Calculated properties

CaCoTlIn₃ (#51)
functional: DFT-PBE
net magnetization: 0.00 μB per atom

Fe₄O₃F₅ (#63)
functional: DFT-r2SCAN
net magnetization: 0.08 μB per atom

FeCoZnSi (F-43m), at 9 GPa
functional: DFT-PBE
net magnetization: 0.86 μB per atom

KCuMnF₆ (#2)
functional: DFT-r2SCAN
net magnetization: 0.00 μB per atom

Heusler MnNi₂Sn
functional: TPSS
net magnetization: 1.04 μB per atom
observed: saturation moment per atom = 1.012 μB (saturation magnetisation)

cubic perovskite BaRuO3 (Pm-3m)
functional: DFT (LDA)
net magnetization: 0.19 μB per atom
observed: saturation moment per atom = 0.16 μB (3C cubic perovskite)

CoZnOSe (P3m1), on the lattice of CoZnOS
functional: DFT-PBEsol
net magnetization: 0.69 μB per atom

perovskite RbMnF₃, on the lattice of KMnF3
functional: WC
net magnetization: 0.00 μB per atom

Fe3SeO6 (P-1)
functional: PBE+U
net magnetization: 0.00 μB per atom

Sr₂TiRuO₆ (#123), on the lattice of Sr2HfRuO6
functional: DFT (LDA)
net magnetization: 0.00 μB per atom

hexagonal BaVSe3 (P63/mmc), +2% biaxial strain in the (0001) plane
functional: DFT-PBE
remark: doubtful: the k-mesh, or the interpolation on it, may be too coarse
net magnetization: 0.16 μB per atom

VSe₂, two-dimensional (2D) nanosheet
functional: HSEsol
net magnetization: 0.37 μB per atom

Mn₂ZnS₃ (#71), +3% uniaxial strain along [001]
functional: HSEsol
remark: not the ground state
net magnetization: 1.67 μB per atom

NiCO₃ (#167), spins ferromagnetic
functional: r2SCAN+rVV10
net magnetization: 0.40 μB per atom

CoCu₃ (#166)
functional: DFT-PBE
net magnetization: 0.41 μB per atom

Mn₆ZnGeC₂ (#123)
functional: DFT (LDA)
net magnetization: 0.72 μB per atom